{"formula": "tetragonal MgO", "sg": "P42/mnm", "case": "using the ZnO cell parameters", "xc": "PET-OMat-S (machine-learned potential)", "B_0 [GPa]": 102, "lab value": "unstrained MgO (Fm-3m): bulk modulus 163 GPa (300 K, adiabatic)"}
{"formula": "monoclinic ordered CdS0.125Se0.875", "sg": "Pm", "case": "[100]–[010] shear strain: +3%", "xc": "DFT-LDA", "harmonic mean of the directional hole effective masses [m_e]": 0.160, "strain-induced change in total energy [meV/atom]": 1.113, "shear stress τ [GPa]": 0.440}
{"formula": "Cd2ZnS2Se", "sg": "Imm2", "xc": "GGA-PBE", "average volume per atom [Å3/atom]": 25.2}
{"formula": "Ti3SeS2", "sg": "P-6m2", "case": "-0.5% uniaxial strain along [0001]", "xc": "GGA-PBE", "average volume per atom [Å3/atom]": 15.6}
{"formula": "tetragonal TaW2", "sg": "I4/mmm", "xc": "GGA-PBE", "lowest zone-centre optic mode frequency (negative when imaginary) [cm-1]": 159.2}
{"formula": "monoclinic ZnGaS2Cl", "sg": "P2/m", "xc": "optB88-vdW", "average volume per atom [Å3/atom]": 21.0}
{"formula": "hexagonal In2PCl", "sg": "P-6m2", "xc": "rev-vdW-DF2", "average volume per atom [Å3/atom]": 33.8}
{"formula": "Cu2Sb-type Mn2Sb", "xc": "DFT-LDA", "remark": "not the ground state", "density of states within about 0.2 eV of the Fermi energy [states/eV per atom]": 1.161, "spin polarization around the Fermi energy [%]": -25.93, "highest spin moment of any atom [μ_B]": 3.388, "lab value": "ordered moment 2.13 μB (Cu2Sb type, for Mn, M(I) site)"}
{"formula": "Cd2AsCl", "sg": "P3m1", "case": "+1.2% biaxial strain in the (0001) plane", "xc": "PW91", "average volume per atom [Å3/atom]": 31.2}
{"formula": "monoclinic GeSi5", "sg": "P2/m", "case": "under an applied pressure of 2 GPa", "xc": "GFN1-xTB (tight binding)", "computed direct band gap [eV]": 0.482}
{"formula": "fluorite-type PtGa2", "sg": "Fm-3m", "xc": "GGA-PBE", "density of states within about 0.2 eV of the Fermi energy [states/eV per atom]": 0.423, "mean carrier speed at the Fermi energy [10⁵ m/s]": 9.669, "intraband plasma frequency ω_p (isotropic average) [eV]": 7.930, "direction-averaged ρλ [10⁻¹⁶ Ω m²]": 8.274}
{"formula": "rocksalt GeSe", "xc": "WC", "formation enthalpy [eV atom⁻¹]": -0.25, "lab value": "GeSe (Pnma): formation enthalpy -50.3 kJ/mol (298.15 K)"}
{"formula": "orthorhombic ordered W0.5Mo0.5S3", "sg": "Amm2", "xc": "GGA-PBEsol", "formation enthalpy [eV atom⁻¹]": -0.09}
{"formula": "BiSb3S6", "sg": "R3m", "xc": "revPBE+D3", "remark": "doubtful: the gap is so narrow that the bands may be inverted", "m_e* [m_e]": 0.19}
{"formula": "Pt2BeSi", "sg": "Fm-3m", "xc": "optB88-vdW", "density of states within about 0.2 eV of the Fermi energy [states/eV per atom]": 0.444, "mean carrier speed at the Fermi energy [10⁵ m/s]": 7.307}
{"formula": "rhombohedral ordered WSe0.25S1.75", "sg": "R3m", "xc": "GFN1-xTB (tight binding)", "average volume per atom [Å3/atom]": 17.1}
{"formula": "WMoS2Se2", "sg": "Pm", "case": "-4.5% biaxial strain in the (001) plane, other dimensions held", "xc": "GFN1-xTB (tight binding)", "remark": "without LO-TO splitting", "highest Γ-point phonon frequency [cm-1]": 419}
{"formula": "tetragonal MgWO4", "sg": "I41/amd", "xc": "TPSS", "remark": "doubtful: it includes the strain energy of another functional's geometry", "formation enthalpy [eV atom⁻¹]": -2.27, "lab value": "MgWO4 (P2/c): formation enthalpy -1518 kJ/mol, or -2.622 eV/atom"}
{"formula": "L12 ScAl3", "sg": "Pm-3m", "case": "at 8 GPa", "xc": "GGA-PBE", "unit cell dimension a [angstrom]": 4.000, "D_calc [g cm⁻³]": 3.266, "average distance from each atom to its closest neighbor [angstrom]": 2.829, "shortest center-to-vertex distance in the Al coordination polyhedron [angstrom]": 2.829, "maximum distance from Al to its first-shell neighbors [angstrom]": 2.829, "ΔV/V [%]": -7.537, "lab value": "ScAl3 (L12 ordered cubic, Pm-3m) at ambient pressure: a = 4.103 Å (300 K); ScAl3 (Pm-3m) at ambient pressure: density 3.032 g/cm³ (X-ray density)"}
{"formula": "c-HfO2", "case": "under an applied pressure of 9 GPa", "xc": "DFT-LDA", "computed E_g [eV]": 3.67, "lab value": "HfO2 (phase not stated) at ambient pressure: band gap 5.68 eV"}
{"formula": "ε-Cu3Sb", "xc": "GGA-PBEsol", "density of states within about 0.2 eV of the Fermi energy [states/eV per atom]": 0.280}
{"formula": "monoclinic GeSi2N4", "sg": "P21/m", "case": "+1% biaxial strain parallel to (010), zero out-of-plane strain", "xc": "HSE06@PBE", "computed E_g [eV]": 5.01}
{"formula": "trigonal TaMo7N8", "sg": "P3m1", "xc": "PET-OMat-S (machine-learned potential)", "remark": "without LO-TO splitting", "highest Γ-point phonon frequency [cm-1]": 601}
{"formula": "trigonal NiCo2Sn2", "sg": "P3m1", "xc": "MACE-MPA-0 (machine-learned potential)", "remark": "without LO-TO splitting", "highest Γ-point phonon frequency [cm-1]": 258}
{"formula": "cubic Laves phase CaNi2", "case": "+2.4% biaxial strain parallel to (001), zero out-of-plane strain", "xc": "GGA-PBE", "density of states within about 0.2 eV of the Fermi energy [states/eV per atom]": 0.970, "strain-induced change in total energy [meV/atom]": 10.21, "⟨σ_∥⟩ (tension positive) [GPa]": 4.432}
{"formula": "CdIn", "sg": "P-6m2", "xc": "GGA-PBE", "average volume per atom [Å3/atom]": 25.7}
{"formula": "tetragonal ordered In0.5Ga0.25Al0.25N", "sg": "I-42m", "xc": "PET-MAD-S 1.6 (machine-learned potential)", "formation enthalpy [eV atom⁻¹]": -0.58}
{"formula": "tetragonal TeMoO6", "sg": "P4mm", "xc": "GGA-PBEsol", "single-crystal elastic constant C44 [GPa]": 63.80, "isotropic Poisson ratio (VRH)": 0.247, "longitudinal sound velocity v_l (polycrystalline) [km/s]": 8.206, "v_t (polycrystal) [km/s]": 4.756, "Debye temperature Θ_D from the average sound velocity [K]": 657.3}
{"formula": "SnGe", "sg": "R3m", "xc": "r²SCAN", "density of states within about 0.2 eV of the Fermi energy [states/eV per atom]": 0.131}
{"formula": "tetragonal ordered Cd0.8Hg0.2S", "sg": "I-4m2", "xc": "GGA-PBE", "harmonic mean of the directional hole effective masses [m_e]": 0.230}
{"formula": "tetragonal Fe2Pt3Ni3", "sg": "P4mm", "xc": "EAM (force field)", "average volume per atom [Å3/atom]": 12.2}
{"formula": "orthorhombic Ag3In3Au2", "sg": "Pmm2", "case": "under an applied pressure of 4 GPa", "xc": "GGA-PBE", "average volume per atom [Å3/atom]": 19.1}